Formula; Symmetry; Case; Method; Remark; Result; experiment
trigonal AgScTe₂ (112̄0) surface; P3̄m1, trigonal; 10.4 Å thin film; r2SCAN+D3(BJ)-ATM; -; calculated direct gap E_g,dir 0.987 eV; -
Sn₂SrSe₃; -; film, in (010) orientation,, about 11 Å thick, orientation given in the ordered crystal's axes, with tellurium in place of the outermost selenium; HSE06; -; calculated direct gap E_g,dir 1.272 eV; -
rhombohedral NiSrF₆ (112̄0) surface; R3̄m, rhombohedral; 3.6 Å thin film; PBEsol; -; calculated direct gap E_g,dir 1.464 eV; -
HgZnO2; R-3m; (10-10) surface, 5.5 Å film; HSE06; -; calculated direct gap E_g,dir 1.131 eV; -
wurtzite-derived TiZnN₂ (010) surface; -; 9.7 Å thin film; LDA; -; calculated direct gap E_g,dir 2.120 eV; -
trigonal ZrTl₂F₆ (101̄0) surface; P3̄m1, trigonal; 5.3 Å thin film; HSE06; -; calculated direct gap E_g,dir 6.633 eV; -
orthorhombic MnKO₄; Pnma, orthorhombic; -; HSE06; -; calculated direct gap E_g,dir 3.573 eV; -
rhombohedral Al₂NP (112̄0) surface; R3m, rhombohedral; 3.5 Å thin film; HSE06; -; calculated direct gap E_g,dir 3.822 eV; -
monoclinic LaCa₂SbO₆ (001) surface; P2₁/c, monoclinic; 16.5 Å thin film; HLE16; doubtful: the cells may differ in a second way, such as a distortion that only some of them made, so their differences needn't come from the stated change; calculated direct gap E_g,dir 1.897 eV; -
HfS2Cl2; C2/m; sheet, 2 layers; rev-vdW-DF2; -; calculated direct gap E_g,dir 1.768 eV; -
tetragonal ordered Ga₀.₅Al₀.₅Bi (110) surface; I4̄2d, tetragonal; 9.0 Å thin film; HSE06; -; calculated direct gap E_g,dir 0.918 eV; -
Bi3Sb3S4Te5; P1; sheet, 2 layers; sX-LDA; -; calculated direct gap E_g,dir 0.630 eV; -
tetragonal Cs₂N₃Br; P4/mbm, tetragonal; -; WC; -; calculated direct gap E_g,dir 3.970 eV; -
trigonal InSbSe₃; P3m1, trigonal; atomically thin sheet, 2-layer slab; HSE06+D3; -; calculated direct gap E_g,dir 1.219 eV; bulk InSbSe3 (Pnma): band gap 0.92 eV (optical measurement)
tetragonal Ac₂SrS₂H₄ (100) surface; I4/mmm, tetragonal; 6.2 Å thin film; HSE06; -; calculated direct gap E_g,dir 1.531 eV; -
orthorhombic ZnMg₂S₂Se (110) surface; Cmc2₁, orthorhombic; 18.0 Å thin film; HISS; -; calculated direct gap E_g,dir 4.386 eV; -
trigonal ordered Al₀.₅Ga₀.₅N (112̄0) surface; P3m1, trigonal; 6.3 Å thin film; r2SCAN; -; calculated direct gap E_g,dir 2.664 eV; -
SrCu2Se2; P-3m1; (11-20) surface, 10.3 Å film; PBEsol; -; calculated direct gap E_g,dir 0.796 eV; -
orthorhombic Cu₂SiS₃ (100) surface; Cmc2₁, orthorhombic; 10.8 Å thin film; HSE06; -; calculated direct gap E_g,dir 3.072 eV; bulk Cu2SiS3 (Cc): band gap 2.56 eV (powder)
RbPO3; P21/c; -; TASK; -; calculated direct gap E_g,dir 8.255 eV; -
monoclinic RhPoBr; C2/m, monoclinic; atomically thin sheet, 2-layer slab; HSE06+D3; -; calculated direct gap E_g,dir 1.857 eV; -
tetragonal ordered Hg₀.₄Zn₀.₆S₀.₈Se₀.₂ (100) surface; I4̄m2, tetragonal; 3.9 Å thin film; HISS+SOC; -; calculated direct gap E_g,dir 3.089 eV; -
ZnSnBi2; I-42d; (110) surface, 6.9 Å film; HSE06; doubtful; calculated direct gap E_g,dir 0.600 eV; -
monoclinic BiSeI; P2₁/m, monoclinic; atomically thin sheet, 2-layer slab; HSE06+D3; -; "calculated direct gap E_g,dir 2.465 eV; hole effective mass m_h* harmonically averaged over directions 1.254 m₀"; BiSeI (Pnma): smallest direct gap 1.39 eV (film, room-temperature photoluminescence peak)
SnLi₂K₂Te₄; -; film, in (110) orientation,, about 9 Å thick, orientation given in the ordered crystal's axes, with sulfur in place of the outermost tellurium; HSE06; -; calculated direct gap E_g,dir 2.389 eV; -
trigonal SrLi₂Se₂ (112̄0) surface; P3̄m1, trigonal; 10.7 Å thin film; LDA; -; calculated direct gap E_g,dir 2.500 eV; -
CaHgO2; R-3m; (11-20) surface, 7.1 Å film; LDA; -; calculated direct gap E_g,dir 2.499 eV; -
Li2HfCl6; R-3; sheet, 2 layers; HSE06+D3; -; calculated direct gap E_g,dir 5.728 eV; -
Zr2N2S; P-3m1; (11-20) surface, 3.6 Å film; WC; -; calculated direct gap E_g,dir 0.929 eV; -
monoclinic ordered Hf₀.₂₅Zr₀.₅Ti₀.₂₅S₂; Pm, monoclinic; atomically thin sheet, thickness 1 layer; HSE06+D3; -; calculated direct gap E_g,dir 1.577 eV; -
half-Heusler IrZrAs; -; -; HSE12s; -; calculated direct gap E_g,dir 1.034 eV; -
monoclinic Sn₃ZrSe₈; P2/m, monoclinic; atomically thin sheet, 2-layer slab; SOGGA; doubtful: the gap is so narrow that the bands may be crossed or inverted; calculated direct gap E_g,dir 0.637 eV; -